Al$_{3}$AsP$_{2}$ (P3m1), uniaxial [0001] strain of -3.6%, laterally clamped / PBE (remark: without LO-TO splitting) / highest phonon wavenumber at q = 0 (without LO–TO splitting): 451 cm-1
Ge$_{2}$PdRu (Pmn2$_{1}$) / r2SCAN / formation enthalpy: -0.38 eV/atom
Ge$_{4}$MgO$_{10}$Zn (Amm2) / HSE03 / theoretical electronic band gap: 3.14 eV
Mg$_{2}$O$_{5}$Zn$_{3}$ (R-3m), at 9 GPa / rigid-ion Morse (force field) / volume: 8.8 Å³ per atom
BeS$_{2}$Zn (P3m1), ε$_{biax}$ = +3% in the (0001) plane / PBE / lowest Γ-point phonon frequency excluding acoustic modes (imaginary reported as negative): 112.6 cm-1 / relative permittivity ε$_{r}$ (electronic contribution, averaged over directions): 5.485
LuO$_{4}$Ta (P1) / PBE / electron effective mass: 1.99 m_0
MoO$_{5}$Sn (P2$_{1}$/m), ε$_{biax}$ = +0.8% in the (001) plane / rev-vdW-DF2 / a-axis length: 6.586 angstrom / lattice parameter b: 3.912 angstrom / cell length c: 6.938 angstrom / density: 5.478 g/cm³ / average nearest-neighbor distance ⟨d$_{NN}$⟩: 1.884 angstrom / shortest Mo–neighbor distance in the first coordination shell: 1.690 angstrom
Cl$_{5}$CsSn$_{2}$ (I4/mcm), +2% equibiaxial strain in (001), other strain components zero / PBE / strain energy: 1.631 meV atom⁻¹ / mean in-plane stress (negative in compression): 0.489 GPa
MgHg3S4 (Amm2), on the lattice of MgCd3S4 / PBE / average nearest-neighbor distance ⟨d$_{NN}$⟩: 2.516 angstrom / average Hg-site bond length (4 nearest neighbors): 2.566 angstrom
C$_{3}$Si$_{2}$Sn$_{3}$ (Amm2) / PET-OMAD-S (machine-learned potential) / volume: 17.6 Å³ per atom
InN$_{4}$Sc$_{3}$ (R-3m) / PBEsol / volume: 11.5 Å³ per atom
C$_{5}$Si$_{4}$Sn (P3m1) / PBE / theoretical minimum direct energy gap: 2.318 eV
CuNi$_{5}$Ru (P-6m2) / PBE / formation enthalpy: 0.09 eV/atom
HgBiSeS2, sheet / PBEsol / ionisation energy: 5.06 eV
B20 MnSi, ε$_{biax}$ = -1.5% in the (001) plane / PBEsol / density: 6.306 g/cm³ / average nearest-neighbor distance ⟨d$_{NN}$⟩: 2.245 angstrom / shortest Mn–neighbor distance in the first coordination shell: 2.245 angstrom / longest Mn bond length in the first coordination shell: 2.753 angstrom / strain perpendicular to the (001) plane: 0.911 %; vs experiment: unstrained MnSi (cubic, P213): density 5.85 g/cm³ (theoretical density)
WN (P63mc) / RPBE / formation enthalpy: 0.08 eV/atom; vs experiment: WN (phase not stated): formation enthalpy -24 kJ/mol
CrNiTe$_{2}$ (P-3m1), uniaxial [11-20] strain of +1.5% / PBE / magnetization M: 0.67 μ_B/atom
CaHf2W2S6 (P4/mmm) / PBEsol / theoretical electronic band gap: 0.00 eV
AlInO$_{3}$ (R3c) / GW (G0W0@PBE) / theoretical electronic band gap: 4.40 eV
Co$_{3}$FeNi (Cm) / PET-OMat-S (machine-learned potential) (remark: without LO-TO splitting) / highest phonon wavenumber at q = 0 (without LO–TO splitting): 266 cm-1
Mg3SnSe2Te2 (Pmmm) / PBEsol / formation enthalpy: -0.80 eV/atom
PtSi$_{2}$Ti (Pm) / PBE / density of states within about 0.4 eV of the Fermi energy: 0.591 states/eV per atom
Co$_{5}$Y (P6/mmm), ε$_{biax}$ = +2.25% in the (0001) plane / PBEsol / density of states within about 0.2 eV of the Fermi energy: 1.554 states/eV per atom / spin polarization near E$_{F}$: -80.92 % / maximum spin magnetic moment on a single atom: 1.609 μB / strain energy: 9.814 meV atom⁻¹ / mean in-plane stress (negative in compression): 4.931 GPa; vs experiment: unstrained Co5Y (P6/mmm): ordered moment 1.77 μB (for Co, polarized neutron diffraction)
Be$_{3}$CoO$_{4}$ (Amm2) / PBE (remark: not the ground state) / volume: 8.5 Å³ per atom
rutile TiO2 (P42/mnm), +1% biaxial strain in the (001) plane, other dimensions held / HSE06 / theoretical electronic band gap: 3.37 eV; vs experiment: unstrained TiO2 (rutile, P42/mnm): band gap 3.0 eV (bulk)
HfNbNi$_{2}$ (P4/mmm), at 6 GPa / PBEsol (remark: without LO-TO splitting) / highest phonon wavenumber at q = 0 (without LO–TO splitting): 211 cm-1
AsGa$_{3}$PSb (P3m1) / PBEsol / lowest Γ-point phonon frequency excluding acoustic modes (imaginary reported as negative): 46.17 cm-1
BiPd (P6$_{3}$/mmc) / PBE / volume: 23.3 Å³ per atom; vs experiment: volume 22.04 Å³/atom (diffraction)
BaMg$_{2}$Sb$_{2}$ (Cmc2$_{1}$) / PBEsol (remark: doubtful) / density of states within about 0.2 eV of the Fermi energy: 0.077 states/eV per atom
CoCuNb (Imma) / PBEsol / volume: 12.8 Å³ per atom
Al$_{4}$CuPt (Cmmm), at 9 GPa / r2SCAN / longest Pt bond length in the first coordination shell: 2.814 angstrom / ΔV/V: -6.343 %
t-HfO$_{2}$ / PET-OMat-S+D3(BJ) (machine-learned potential) / lowest Γ-point phonon frequency excluding acoustic modes (imaginary reported as negative): 77.87 cm-1